Computed values

Formula  Space group  Case  Theory  Remark  Result  measured
cubic MoCrMnAl  F-43m, No. 216  -  DFT-PBEsol  -  lattice parameter a 5.891 Å; density 7.468 g/cc; average nearest-neighbour interatomic distance 2.551 Å; Cr–neighbour distance averaged over the 8 closest atoms 2.551 Å  -
MgAg2SnTe4  I-4  Cd substituting for Ag (site 2 of 2), 1 in 8  DFT-r2SCAN  -  lattice parameter a 6.553 Å; c lattice constant 12.72 Å; mean dopant-site bond length (CN = 4) 2.860 Å; ΔV_atom/V_atom 1.289 %  -
Mo2ReSSe5  Cm  -  r2SCAN+D3(BJ)  -  lattice parameter a 5.670 Å; lattice parameter b 9.791 Å; c lattice constant 6.688 Å; density 7.490 g/cc; average nearest-neighbour interatomic distance 2.454 Å; cell angle beta (conventional cell) 106.0 deg  -
tetragonal ordered Hg0.5Zn0.5Se0.75Te0.25  P-4m2, No. 115  iron-on-zinc substitution, 1 of 8 replaced  DFT-r2SCAN  -  lattice parameter a 4.238 Å; c lattice constant 12.16 Å; mean dopant-site bond length (CN = 4) 2.485 Å; ΔV_atom/V_atom 0.143 %  -
monoclinic ordered Zr0.5Ti0.5SnS4  P2/m, No. 10  antimony-on-sulfur substitution (next to 2 Sn and 1 Zr), 1 of 16 replaced  r2SCAN+D3(BJ)  -  lattice parameter a 6.538 Å; lattice parameter b 3.606 Å; c lattice constant 11.89 Å; mean dopant-site bond length (CN = 3) 2.640 Å; ΔV_atom/V_atom 5.095 %  -
trigonal HgO  P3_221, No. 154  cadmium-on-mercury substitution, 1 of 12 replaced  HSE06+D3  -  lattice parameter a 3.646 Å; c lattice constant 8.805 Å; mean dopant-site bond length (CN = 2) 2.137 Å; ΔV_atom/V_atom -3.003 %  -
delafossite PdCoO2  R-3m  -  DFT-PBEsol  -  lattice parameter a 2.815 Å; c lattice constant 17.63 Å  a = 2.83, c = 17.73 Å (3R delafossite, 300 K)
2H-LiTaS2  P63/mmc  Mg substituting for Li, 1 in 8  DFT-r2SCAN  -  lattice parameter a 3.345 Å; c lattice constant 12.99 Å; mean dopant-site bond length (CN = 6) 2.549 Å; ΔV_atom/V_atom 0.525 %  -
orthorhombic ZrNbMo  Imma, No. 74  tungsten-on-molybdenum substitution, with 12.5% tungsten  DFT-r2SCAN  -  lattice parameter a 5.370 Å; lattice parameter b 5.571 Å; c lattice constant 7.696 Å; mean dopant-site bond length (CN = 6) 2.724 Å; ΔV_atom/V_atom 0.071 %  -
NaLiSn2Br6  R3  Pb substituting for Sn (site 1 of 2), 1 in 6  DFT-r2SCAN  -  lattice parameter a 7.464 Å; c lattice constant 19.82 Å; mean dopant-site bond length (CN = 6) 3.082 Å; ΔV_atom/V_atom -1.839 %  -
LT-TiPtGe  -  rhenium-on-platinum substitution, 1 of 8 replaced  DFT-r2SCAN  -  lattice parameter a 5.963 Å; mean dopant-site bond length (CN = 8) 2.555 Å; ΔV_atom/V_atom 0.696 %  -
orthorhombic ordered In0.75Al0.25As0.75Sb0.25  Pmm2, No. 25  -  DFT-r2SCAN  -  lattice parameter a 4.333 Å; lattice parameter b 8.616 Å; c lattice constant 6.127 Å  -
Pd4Cu3As  I4/mmm  -  DFT-r2SCAN  -  lattice parameter a 4.391 Å; c lattice constant 11.34 Å  -
B1 KH  -  -  DFT-PBEsol  -  lattice parameter a 5.575 Å; density 1.538 g/cc; average nearest-neighbour interatomic distance 2.787 Å; K–neighbour distance averaged over the 6 closest atoms 2.787 Å  a = 5.71 Å (rock salt), density 1.43 g/cm³ (rock salt, X-ray density)
rhombohedral Ta2VFe3  R-3m, No. 166  -  DFT-r2SCAN  doubtful  lattice parameter a 4.904 Å; c lattice constant 11.90 Å  -
NaCl-type NpSe  -  -  DFT-PBEsol  -  lattice parameter a 5.689 Å; density 11.40 g/cc; average nearest-neighbour interatomic distance 2.845 Å; closest atom–atom distance 2.845 Å  a = 5.804 Å (NaCl type)
K2H6CoP2O8  C2/m  S substituting for O (2-fold site), 1 in 16  DFT-HSE06  -  lattice parameter a 12.82 Å; lattice parameter b 5.458 Å; c lattice constant 7.582 Å; mean dopant-site bond length (CN = 2) 1.640 Å; ΔV_atom/V_atom 4.579 %  -
Heusler HfNi2Ga  -  -  DFT-r2SCAN  -  lattice parameter a 6.015 Å; density 11.16 g/cc; average nearest-neighbour interatomic distance 2.604 Å; closest atom–atom distance 2.604 Å  a = 6.045 Å (diffraction)
orthorhombic CuBSSe  I2_12_12_1, No. 24  arsenic-on-sulfur substitution, 1 of 8 replaced  DFT-r2SCAN  -  lattice parameter a 5.050 Å; lattice parameter b 5.265 Å; c lattice constant 9.382 Å; mean dopant-site bond length (CN = 2) 2.055 Å; ΔV_atom/V_atom 1.170 %  -
monoclinic ordered In0.2Ga0.2Al0.6N  Cm, No. 8  -  DFT-r2SCAN  -  lattice parameter a 10.59 Å; lattice parameter b 3.187 Å; c lattice constant 7.841 Å  -
trigonal CaAuAs  P31m, No. 157  -  DFT-r2SCAN  -  lattice parameter a 7.187 Å; c lattice constant 4.247 Å  -
hexagonal YRh6Si4  P-6m2, No. 187  iron-on-rhodium substitution (4-fold site), 1 of 18 replaced  DFT-r2SCAN  -  lattice parameter a 6.940 Å; c lattice constant 3.763 Å; mean dopant-site bond length (CN = 4) 2.379 Å; ΔV_atom/V_atom -0.695 %  -
orthorhombic CuSiO3  Pmma, No. 51  niobium-on-silicon substitution, with 25% niobium  r2SCAN+rVV10  not the ground state  lattice parameter a 7.865 Å; lattice parameter b 2.952 Å; c lattice constant 4.925 Å; mean dopant-site bond length (CN = 4) 1.851 Å; ΔV_atom/V_atom 2.051 %  -
tetragonal U2Co2Al  P4/mbm, No. 127  manganese-on-cobalt substitution, 1 of 12 replaced  DFT-r2SCAN  -  lattice parameter a 7.061 Å; c lattice constant 3.342 Å; mean dopant-site bond length (CN = 9) 2.702 Å; ΔV_atom/V_atom -0.128 %  -
VMo2NbSe8  P-6m2  Cl substituting for Se (site 4 of 4), 1 in 24  r2SCAN+D3(BJ)  -  lattice parameter a 3.346 Å; c lattice constant 25.66 Å; mean dopant-site bond length (CN = 3) 2.526 Å; ΔV_atom/V_atom -0.279 %  -
tetragonal ordered K0.5Na0.5MgP  P4mm, No. 99  arsenic-on-phosphorus substitution (site 2 of 2), 1 of 8 replaced  DFT-r2SCAN  -  lattice parameter a 4.396 Å; c lattice constant 7.302 Å; mean dopant-site bond length (CN = 4) 2.685 Å; ΔV_atom/V_atom 0.925 %  -
orthorhombic Mg2ScPd  Cmcm, No. 63  titanium-on-scandium substitution, 1 of 6 replaced  DFT-r2SCAN  -  lattice parameter a 3.601 Å; lattice parameter b 10.23 Å; c lattice constant 8.638 Å; mean dopant-site bond length (CN = 13) 3.137 Å; ΔV_atom/V_atom -1.248 %  -
orthorhombic ordered Hf0.25Zr0.5Ti0.25Si2  Amm2, No. 38  tantalum-on-zirconium substitution, 1 of 8 replaced  DFT-r2SCAN  -  lattice parameter a 7.266 Å; lattice parameter b 3.631 Å; c lattice constant 14.42 Å; mean dopant-site bond length (CN = 10) 2.767 Å; ΔV_atom/V_atom -0.918 %  -
tetragonal Ca8Al11NiO26  P-4, No. 81  -  DFT-HSE06  -  lattice parameter a 8.816 Å; c lattice constant 8.806 Å  -
tetragonal Ga2Te5  I4/m, No. 87  -  DFT-HSE06  -  lattice parameter a 8.123 Å; c lattice constant 6.920 Å  a = 7.913, c = 6.848 Å (tetragonal)
tetragonal La2InGe2  P4/mbm, No. 127  zirconium-on-lanthanum substitution, with 6.25% zirconium  DFT-r2SCAN  -  lattice parameter a 7.704 Å; c lattice constant 4.397 Å; mean dopant-site bond length (CN = 15) 3.460 Å; ΔV_atom/V_atom -1.528 %  -
trigonal Zr2TiSe6  P-3m1, No. 164  vanadium-on-zirconium substitution, 1 of 8 replaced  r2SCAN+D3(BJ)  -  lattice parameter a 3.685 Å; c lattice constant 18.23 Å; mean dopant-site bond length (CN = 6) 2.568 Å; ΔV_atom/V_atom -2.024 %  -